DFT results

Crystal  Symmetry  System  Theory  Remark  Result  expt.
Ti6In2N  P-3m1  (10-10) surface, 15.3 Å film  HSE  -  calculated band gap Eg 0.0 eV  -
CdI2-type SiS2  P-3m1  Se dopant on a S site, site fraction 1/36  rVV10  -  ΔE_sub 0.7 eV  -
VP4  C2/m  (001) surface, 14.6 Å film  r²SCAN  -  work function 5.4 eV  -
MgCd2Hg4Te7  P1  In substituting for Cd (site 2 of 2), 1 in 4  r²SCAN  doubtful  ΔE_sub 0.7 eV  -
B2 PdAl  Pm-3m  Ni substituting for Pd, 1 in 16  MS0  doubtful: it includes the strain energy of another functional's geometry  ΔE_sub 0.8 eV  -
IrCuB  Fdd2  (010) surface, 9.9 Å film  MS-PBEl  doubtful: it includes the strain energy of another functional's geometry  surface energy per unit area 2.0 J/m2  -
Hg5S3Se2  C2  -  HSE  -  calculated lowest direct band-gap energy E_dir 0.183 eV  -
L12 NbRu3  Pm-3m  Al substituting for Nb, 25% Al  MS-B86bl  -  DOS within ~0.4 eV of EF 1.125 states/eV per atom  -
In2Se  P6_3/mmc  -  rMS-RPBEl  -  DOS within ~0.4 eV of EF 0.295 states/eV per atom  -
CoPdSi4  R-3m  (11-20) surface, 5.8 Å film  r²SCAN  doubtful: the cell's symmetry or starting geometry may have kept it from a lower structure  surface energy per unit area 1.5 J/m2  -
PbTi2SnO6  Amm2  neutral interstitial H, cell size N_atoms = 30  GGA-PBEsol  -  maximum displacement of a host atom from its unrelaxed position 0.407 angstrom  -
CdZnSeTe  I2_12_12_1  P dopant on a Se site (site 2 of 2), site fraction 1/8  HSE  -  calculated largest spacing between adjacent energy levels near the Fermi level 1.498 eV; calculated occupied-unoccupied gap 0.000 eV  -
AlNbO4  C2/c  (010) surface, 10.1 Å thick  DFT-LDA  doubtful: it includes the strain energy of another functional's geometry  surface energy per unit area 1.9 J/m2  -
LaAuO  P4/nmm  (101) surface, 10.6 Å thick  r²SCAN  -  CBM depth below vacuum 3.2 eV  -
CaRhGa3  I4mm  (100) surface, 6.3 Å thick  HSE  -  DOS within ~0.2 eV of EF 0.531 states/eV per atom  -
rutile VO2  P42/mnm  (110) surface, 9.6 Å film  GGA-PBEsol  -  surface energy per unit area 0.6 J/m2  -
BaCu2Ga5  Immm  (010) surface, 17.7 Å film  r²SCAN  -  average nearest-neighbour interatomic distance 2.560 angstrom; film thickness t from the outermost nuclear positions 16.71 angstrom; minimum atomic pair distance r_min 2.347 angstrom  -
MnFeAl2  I-4m2  (100) surface, 5.4 Å thick  GGA-PBEsol  -  average nearest-neighbour interatomic distance 2.530 angstrom; film thickness t from the outermost nuclear positions 3.695 angstrom; minimum atomic pair distance r_min 2.425 angstrom  -
rock-salt PbSe  Fm-3m  Ti dopant on a Pb site, site fraction 1/16  GGA-PBEsol  doubtful: the moment doesn't fit the electron count, so bands are partly filled on this k-mesh  calculated largest spacing between adjacent energy levels near the Fermi level 0.388 eV; calculated occupied-unoccupied gap 0.000 eV  undoped PbSe (Fm-3m): band gap = 0.26 eV (295 K, optical absorption edge)
Au2Sn3  R-3c  Pt dopant on an Au site, site fraction 1/12  HSE  -  DOS within ~0.4 eV of EF 0.378 states/eV per atom  -
In2BiTe  Cmcm  -  GGA-PBEsol  -  volume per atom 32 Å³/atom  -
MoRuIrO6  P3m1  -  optB88-vdW  -  net spin moment 0.2 μB per atom  -
CoNi3Cu2  P3m1  -  GGA-PBEsol  -  volume per atom 11 Å³/atom  -
PtTe2  P-3m1  Cl dopant on a Te site, site fraction 1/18  HSE  -  DOS within ~0.4 eV of EF 0.298 states/eV per atom  -